DFT results

PET-OMat-S (machine-learned potential) gives AuInSeTe (#160) a second-order elastic constant C44 of 6.83 GPa, a Poisson's ratio (Hill) of 0.388, a polycrystalline longitudinal elastic wave velocity vl of 2.704 km/s, a transverse elastic wave velocity in the polycrystal of 1.158 km/s and a Debye characteristic temperature from elastic data of 122.6 K.
DFT-PBEsol predicts that Y2BiO2 (I4/mmm) (under -0.75% of biaxial strain in the (001) plane (on the ordered crystal's own axes)) has a N(E) within ~0.4 eV of EF of 0.120 states/eV per atom.
DFT-r2SCAN gives the Y2AlSi2(100) surface (#71) (6.1 Å film) a N(E) within ~0.2 eV of EF of 0.648 states/eV per atom.
DFT-PBEsol gives the rock-salt titanium nitride(001) surface (#225) (8.4 Å film) a surface energy of 1.57 J/m^2.
r2SCAN+rVV10 predicts that a freestanding sheet of PdTa2S4Se2 (#8) (2 layers) (remark: doubtful) has a work function Φ of 5.37 eV.
DFT-PBEsol gives VCo2Sn (Fm-3m) (remark: doubtful) a N(E) within ~0.4 eV of EF of 0.915 states/eV per atom and a spin polarization ratio near the Fermi energy of 46.35 %.
HSE06@PBE predicts that the InGaAl2N4(11-20) surface (#156) (4.8 Å film) has an electron affinity of 3.95 eV.
DFT-r2SCAN gives Hg4TiGeSe8 (#5) an average bond length from Ge to its 4 closest atoms of 2.385 Å and an average bond length from Ti to its 4 closest atoms of 2.406 Å.
DFT-PBEsol gives the In2GaSb3(100) surface (#44) (9.0 Å film) a computed band gap of 0.66 eV.
PBE+D3(BJ) gives substitutional aluminum on the lead site (Al_Pb) (site 2 of 2) in Pb2SnI6 (#156) (1 in 8) a ΔE_sub of 1.23 eV.
DFT-PBE predicts that Cd5SeTe4 (#160) has a computed band gap of 0.59 eV. When Cd5SeTe4 (alloy, F-43m) is measured, the band gap is 1.43 eV (photoluminescence).
DFT-PBE gives a neutral titanium antisite on the hafnium site (Ti_Hf) in HfTi2N3 (#164) (24-atom cell) a N(E) within ~0.4 eV of EF of 0.402 states/eV per atom.